According to DFT-r2SCAN, rock-salt PbTe in Fm-3m (+0.75% uniaxial strain along [110]) (remark: without LO-TO splitting) has a top zone-centre optical mode of 21 cm⁻¹. As measured, unstrained PbTe (rocksalt, Fm-3m) has a highest zone-centre phonon of 31.46 cm⁻¹ (296 K, inelastic neutron scattering).
At the DFT-HSE06 level, Ge1 Mn3 in P63/mmc, hexagonal (remark: doubtful) shows a lowest zone-center optical phonon frequency (negative if imaginary) of 95.02 cm⁻¹.